1. fluorite-type CoSi2 in Fm-3m, at 20 GPa: MACE-MPA-0 (machine-learned potential) V/N 11.9 Å³/atom [experiment: CoSi2 (Fm-3m) at ambient pressure: volume = 12.87 Å³/atom (diffraction)]
2. InBNAs in R3m: PBEsol V/N 14.8 Å³/atom
3. B2AsSb in R3m, -0.75% uniaxial strain along [0001]: PBEsol V/N 15.6 Å³/atom
4. W in Im-3m: r2SCAN V/N 16.0 Å³/atom [experiment: volume = 15.85 Å³/atom (diffraction)]
5. reidite (ZrSiO4) in I41/a: PBE V/N 10.1 Å³/atom [experiment: volume = 10.09 Å³/atom (diffraction)]
6. body-centered cubic V, at 4 GPa: MEAM (force field) V/N 13.6 Å³/atom [experiment: V (Im-3m) at ambient pressure: volume = 13.72 Å³/atom (diffraction)]
7. TaNbMoC2 in R3m: PBEsol V/N 12.2 Å³/atom
8. PbGe3O8 in Immm: PBE V/N 11.0 Å³/atom
9. GaAl2N3 in I-4m2: PET-OMAD-S (machine-learned potential) V/N 10.8 Å³/atom
10. AgHgS in Cmcm: PBEsol V/N 24.1 Å³/atom
11. L10 PdAu: EAM (force field) V/N 15.8 Å³/atom
12. NaNSiO in R3m: vdW-DF2 V/N 17.5 Å³/atom
13. CuAu-ordered GaAlN2, +2.4% biaxial strain in the (001) plane: PBEsol V/N 11.1 Å³/atom
14. α-LaC2, +1.2% biaxial strain in the (001) plane: r2SCAN V/N 17.5 Å³/atom [experiment: unstrained LaC2 (I4/mmm): volume = 16.95 Å³/atom (diffraction)]
15. InAlP2 in P3m1: PET-MAD-S 1.6+D3(BJ) (machine-learned potential) V/N 22.7 Å³/atom
16. zinc-blende AlAs, -1.2% uniaxial strain along [110]: PBEsol V/N 22.8 Å³/atom [experiment: unstrained AlAs (F-43m): volume = 22.67 Å³/atom (diffraction)]